Simulation summary

Measurements on CuAl (body-centered orthorhombic) find a density of 5.13 g/cm³. According to DFT-PBE, CuAl (R-3m, No. 166) has a D_calc of 5.361 g cm⁻³, a mean nearest-neighbor separation of 2.566 angstrom, a lattice parameter a of 2.789 angstrom, a length of lattice vector c of 24.97 angstrom and a mean Cu-site bond distance (CN = 12) of 2.679 angstrom.
Experimentally, AgCl (Fm-3m) has a band gap of 3.2 eV (indirect). At the GW (G0W0@PBE) level, rock-salt silver chloride (Fm-3m, No. 225) shows a computed energy band gap of 2.27 eV.
At the DFT (LDA) level, TiAl3O6 (R3, No. 146) (+2.25% equibiaxial strain in (0001), other strain components zero) shows a density of states N(E) averaged over approximately EF ± 0.2 eV of 0.566 states/eV per atom, a spin polarisation near the Fermi level of 100 % and a largest local magnetic moment (spin contribution) of 1.009 Bohr magnetons.
According to DFT-PBE, Li2NbOsO6 (R3, No. 146) (-2.4% equibiaxial strain in (0001), other strain components zero) has a spin polarisation near the Fermi level of 41.62 %, a largest local magnetic moment (spin contribution) of 1.573 Bohr magnetons, an elastic strain energy of 12.72 meV per atom and an average in-plane stress (tensile positive) of -7.810 GPa.
According to revPBE, Heusler Ni2MnSi has a net spin moment of 1.00 μ_B/atom.
According to DFT-PBE, ordered Al0.4Ga0.6P (I-4m2, No. 119) has a directional harmonic mean hole mass ⟨1/mh*⟩⁻¹ of 0.260 m_0.
According to GW (G0W0@PBE), ordered Sn0.5Si0.5O2 (Cmmm, No. 65) (using the GeSiO4 cell parameters) has a computed min. direct gap of 6.727 eV.
At the DFT-r2SCAN level, ordered Sn0.5Ge0.5 (I-4m2, No. 119) shows a lattice parameter a of 4.327 angstrom, a length of lattice vector c of 18.49 angstrom, a D_calc of 5.506 g cm⁻³, a mean nearest-neighbor separation of 2.620 angstrom, a distance from germanium to the closest atom in its first coordination shell of 2.545 angstrom and a maximum first-shell bond length around germanium of 2.653 angstrom.
At the DFT-PBE level, Zr6MnTe2 (P-62m, No. 189) shows a density of states N(E) averaged over approximately EF ± 0.2 eV of 0.818 states/eV per atom, a spin polarisation near the Fermi level of -13.96 % and a largest local magnetic moment (spin contribution) of 1.489 Bohr magnetons.
Measurements on unstrained WO3 (P4/ncc) find a volume of 13.74 Å³/atom (diffraction). According to DFT-PBEsol, tetragonal tungsten trioxide (P4/ncc, No. 130) (ε_[110] = +1.5%, uniaxial) has an atomic volume of 13.9 Å³/atom.
According to LDA+SOC, 1T-palladium ditelluride (under +1.12% shear between [1-100] and [0001]) has a density of states N(E) averaged over approximately EF ± 0.2 eV of 0.499 states/eV per atom.
According to PET-OMAD-S+D3(BJ) (machine-learned potential), sodium hydrosulfide (NaSH) (P4/nmm, No. 129) has a ΔE (vs. Pbcm phase) of 29.22 meV per atom.
According to DFT-PBEsol, sodium lanthanum titanate (NaLaTi2O6) (P4/mmm, No. 123) (ε_[010] = +2.4%, uniaxial) has a computed energy band gap of 1.94 eV.
According to GFN1-xTB (tight binding), W2MoTaS8 (P-6m2) has a density of states N(E) averaged over approximately EF ± 0.4 eV of 0.242 states/eV per atom, a Hill shear modulus of 28.74 GPa, a Hill Young's modulus EH of 74.43 GPa, a second-order elastic constant C11 of 177.0 GPa, a second-order elastic constant C12 of 43.64 GPa and a second-order elastic constant C13 of 13.77 GPa.
In experiments on unstrained TaN (WC type, P-6m2), a = 2.936, c = 2.886 Å. In experiments on unstrained TaN (hexagonal), the density is 14.36 g/cm³ (X-ray density). At the DFT-PBEsol level, θ-TaN (P-6m2) (-2% biaxial strain in the (0001) plane) shows a lattice parameter a of 2.865 angstrom, a length of lattice vector c of 2.894 angstrom, a D_calc of 15.74 g cm⁻³, a mean nearest-neighbor separation of 2.198 angstrom, a distance from nitrogen to the closest atom in its first coordination shell of 2.198 angstrom and a maximum first-shell bond length around nitrogen of 2.198 angstrom.
At the optB88-vdW level, SnMoSe4 (Pmma, No. 51) (under 2 GPa) shows a computed energy band gap of 0.00 eV.